We ran revPBE+D3(BJ) on zinc-blende PbTe (space group F-43m) and found that its volume per atom is 47.3 Å³/atom. Measurements on PbTe (Fm-3m) find a volume of 33.61 Å³/atom (298 K, diffraction).
We ran PBE on In6GaSb (space group P-6m2) and found that its volume per atom is 26.9 Å³/atom.
We ran PBEsol on GaBN2 (space group P3m1) and found that its volume per atom is 8.6 Å³/atom.
When ordered Sn0.4Si0.6C (space group R3m) (ε_biax = +2% in the (10-10) plane) is calculated with PBEsol, the volume per atom is 12.9 Å³/atom.